Calculated properties

Compound & Space group & Functional & Result & expt. \\
\hline
(N2H6)2(N2H5)2(P6O18) & #2 & r2SCAN+rVV10 & volume 9.3 Å³/atom & volume 9.58 Å³/atom (diffraction) \\
SrPt3O4 & #223 & r2SCAN & computed Eg (with SOC) 0.00 eV & - \\